Sc4Ir7Co intermetallic (space group No. 12), ε_[001] = +2.4%, uniaxial | DFT-PBE | DOS near E_F (about ±0.4 eV): 0.861 states/eV per atom
CdPbO2 (cadmium lead oxide) (space group No. 99) | LDA (VWN) (remark: doubtful) | hole effective mass (harmonic mean over directions): 0.670 m_e
TaNbO5 (tantalum niobium oxide) (space group No. 26), (010) in-plane biaxial strain of -1.5% | DFT-PBE | hole effective mass (harmonic mean over directions): 4.566 m_e | energy difference ΔE with respect to the unstrained lattice: 2.033 meV per atom | average of the two in-plane principal stresses (tension taken as positive): -0.971 GPa
Mo4SSe7 (space group No. 156), (0001) in-plane biaxial strain of +1% | DFT (LDA) | hole effective mass (harmonic mean over directions): 0.926 m_e
Li5TiNAs2 (space group P4/mmm) | DFT-PBEsol | bulk elastic modulus: 67 GPa
Cd4S3Se (space group No. 156), at 3 GPa | HSE06@PBE | calculated lowest direct band-gap energy E_dir: 1.743 eV
YScIn2N4 (yttrium scandium indium nitride) (space group No. 8), (100) in-plane biaxial strain of +1% | DFT-r2SCAN | energy difference ΔE with respect to the unstrained lattice: 2.920 meV per atom | average of the two in-plane principal stresses (tension taken as positive): 3.860 GPa
HfO8Si2W (space group No. 44) | DFT-r2SCAN | cell volume per atom: 9.8 Å3/atom
Se (space group C2/m) | DFT (LDA) | cell volume per atom: 21.5 Å3/atom; vs observed: Se (P21/c): volume = 30.28 Å³/atom (diffraction)
Cd2HgZnTe4 (cadmium mercury zinc telluride) (space group No. 156), P3m1-type order, 30% pairs of dissimilar atoms | DFT-PBEsol | E_rel (reference: P3m1 ordering, 20% unlike pairs): 0.383 meV per atom
VNb2TaO8 (vanadium niobium tantalum oxide) (space group No. 35), (001) in-plane biaxial strain of -1% | DFT-PBEsol | cell volume per atom: 11.2 Å3/atom
AuCu2Sn intermetallic (space group No. 38) | DFT-PBEsol (remark: doubtful: it includes the strain energy of another functional's geometry) | E_f: -0.01 eV per atom
HfNb2WN4 (hafnium niobium tungsten nitride) (space group No. 25) | PET-MAD-S 1.6 (machine-learned potential) | G_H: 174.5 GPa | Hill-averaged Young's modulus: 427.4 GPa
CdCs2O6SSe (space group No. 160) | CHGNet 0.3.0 (machine-learned potential) | cell volume per atom: 19.0 Å3/atom
HfTiZr2O8 (hafnium titanium zirconium oxide) (space group No. 121), ε_[001] = -0.75%, uniaxial | PET-OMat-S (machine-learned potential) | energy difference ΔE with respect to the unstrained lattice: 0.486 meV per atom | uniaxial stress (tension positive): -1.913 GPa
Br2ClIIn2K2 (space group No. 99) | DFT-PBE | theoretical density: 3.661 g/cm3 | ⟨d_NN⟩: 3.266 Å | unit-cell edge length a: 5.792 Å | unit-cell edge length c: 8.520 Å | average nearest-neighbor distance at the 2-coordinate K site: 3.135 Å